{"compound": "antimony arsenide", "space_group": "#160", "method": "RPBE", "volume [Å³ per atom]": 28, "observed": "SbAs (R-3m): volume = 25.35 Å³/atom (diffraction)"}